DFT results

DFT-PBEsol run on gadolinium oxide in P-4m2, no. 115 (remark: without LO-TO splitting) finished: top optical phonon = 557 cm-1; vs measured: Gd2O3 (Ia-3): highest zone-centre phonon = 569 cm⁻¹ (powder, Raman)